DFT results

TiSnTeSSe2, freestanding sheet / PBEsol (remark: doubtful: it includes the strain energy of another functional's geometry) / formation energy from the elements -0.6 eV/atom
rhombohedral Ge3Si (No. 166), neutral Ge_{Si}, 72-atom cell, Si-rich / RPBE (remark: doubtful: it includes the strain energy of another functional's geometry) / formation energy 0.0 eV
B2 AlRu / r2SCAN / density of states N(E) averaged over approximately EF ± 0.4 eV 0.697 states/eV per atom
NbWReS6 (Cm) / MACE-MPA-0+D3(BJ) (machine-learned potential) / lowest zone-centre optic mode frequency (negative when imaginary) 82.13 cm^-1
TaV2Co6Ni3 (R-3m) / SevenNet-0 (machine-learned potential) / VRH shear modulus G 61.88 GPa / Young's modulus (Voigt–Reuss–Hill average) 169.9 GPa / elastic stiffness coefficient c11 317.9 GPa / elastic stiffness coefficient c12 206.8 GPa / elastic stiffness coefficient c13 147.3 GPa / elastic stiffness coefficient c33 359.7 GPa
hexagonal perovskite rubidium nickel chloride, neutral V_{Rb}, 30-atom cell / r2SCAN / average outward movement of the atoms coordinating the defect site 0.041 angstrom / max. displacement of host atoms 0.066 angstrom
orthorhombic Ga3AlP3Sb (No. 25) / PW91 / reciprocal of the direction-averaged inverse hole effective mass 0.298 m_0
hexagonal TaWS2Se2 (No. 187), neutral Li_{i}, 24-atom cell, from the pure elements / revTPSS (remark: doubtful: it includes the strain energy of another functional's geometry) / formation energy -1.5 eV
rhombohedral SnGeSi8 (No. 160), Al_{Sn}, 1 in 4 / PBEsol (remark: doubtful: it includes the strain energy of another functional's geometry) / substitutional energy -0.2 eV
FeCu4Al5 (P4/mmm), Ni substituting for Fe, 1 in 4 / PBEsol / density of states N(E) averaged over approximately EF ± 0.4 eV 0.313 states/eV per atom
triclinic InAlAs2 (No. 1), neutral V_{As} (site 1 of 6), 24-atom cell / HSE06 (remark: doubtful) / total spin magnetic moment of the cell 0.500 Bohr magnetons / maximum spin magnetic moment on a single atom 0.049 Bohr magnetons
cubic MnZn (No. 221), Ni_{Mn}, 25% Ni / PBEsol / cell length a 2.914 angstrom / doped-site bond distance d_avg, averaged over the 8 nearest neighbours 2.523 angstrom / change in average atomic volume -2.288 %
tetragonal SrAg2AlSb (No. 107), (100) facet, 8.9 Å film / PBE+D3(BJ) (remark: doubtful) / density of states N(E) averaged over approximately EF ± 0.2 eV 0.408 states/eV per atom
orthorhombic Ru2Ir (No. 71) / r2SCAN / mean atomic volume 14 Å^3/atom
Ti2InN3 (P-3m1), (10-10) surface, 5.3 Å film / PBEsol / specific surface energy 1.7 J/m^2
rhombohedral Hf2Zr2CN3 (No. 166), W_{Zr}, 1 in 8 / r2SCAN / cell length a 3.234 angstrom / unit-cell parameter c 31.53 angstrom / doped-site bond distance d_avg, averaged over the 6 nearest neighbours 2.292 angstrom / change in average atomic volume -1.031 %
InGaSSe (P63mc) / r2SCAN / reciprocal of the direction-averaged inverse hole effective mass 0.333 m_0
rhombohedral aluminum carbide, Ge_{Al} (site 1 of 2), 1 in 16 / PBE (remark: doubtful: it includes the strain energy of another functional's geometry) / substitutional energy 2.7 eV
A-lanthanum oxide, neutral V_{La}, 30-atom cell / r2SCAN / calculated largest energy gap near the Fermi level 4.277 eV / calculated electronic gap between occupied and empty levels 0.000 eV [measured: undoped La2O3 (P-3m1): band gap = 5.5 eV (optical edge)]
monoclinic Sn2Si3C4Ge (No. 8), B_{C} (site 3 of 4), 1 in 12 / SevenNet-0 (machine-learned potential) / substitutional energy -0.2 eV
rock-salt yttrium nitride, Zr_{Y}, 25% Zr / PBEsol+SOC (remark: doubtful) / total spin magnetic moment of the cell 0.184 Bohr magnetons / maximum spin magnetic moment on a single atom 0.061 Bohr magnetons
rhombohedral Li2TaSbO6 (No. 148), (11-20) facet, 5.2 Å film / PW91 (remark: doubtful: it includes the strain energy of another functional's geometry) / specific surface energy 0.9 J/m^2
monoclinic AsPNb2O8 (No. 7) / SevenNet-0 (machine-learned potential) / transverse wave speed cT in a polycrystalline solid 1.909 km s⁻¹ / Debye temperature from elastic wave velocities 265.4 K
rhombohedral GaAlP2 (No. 160), neutral Ga_{i}, 28-atom cell, from the pure elements / SevenNet-0+D3(BJ) (machine-learned potential) / formation energy 2.0 eV
orthorhombic Tl2ClI (No. 38) / MACE-MPA-0 (machine-learned potential) (remark: doubtful: it includes the strain energy of another functional's geometry) / formation energy from the elements -0.9 eV/atom
PtFe3, (111) surface slab, about 8 Å thick, with Au for the outermost Pt / PBE / E_vac − EF 4.9 eV
cubic CaZnMn4Se8 (No. 216) / PBEsol (remark: not the ground state) / calculated energy band gap 0.0 eV
MgZn2O3 (P21), neutral Zn vacancy (site 1 of 2), 24-atom cell / PBE / average outward movement of the atoms coordinating the defect site 0.192 angstrom / max. displacement of host atoms 0.221 angstrom
NiAs-type chromium(II) selenide (No. 194), (10-10) facet, 13.1 Å film / PBE (remark: not the ground state) / density of states N(E) averaged over approximately EF ± 0.2 eV 0.461 states/eV per atom / spin polarization near EF 50.05 % / maximum spin magnetic moment on a single atom 3.691 Bohr magnetons
Cu2Sb-type MnAlGe (P4/nmm), (100) surface, 3.8 Å film / PBEsol / magnetization M 1.0 μB per atom
monoclinic tetratantalum hafnium pentacarbide (HfTa4C5) (No. 12) / PET-OMAD-S (machine-learned potential) / lowest zone-centre optic mode frequency (negative when imaginary) 92.84 cm^-1
monoclinic titanium disilicide (TiSi2) (No. 15), Ge_{Si} (12-fold site), 1 in 20 / PBEsol / density of states N(E) averaged over approximately EF ± 0.4 eV 0.286 states/eV per atom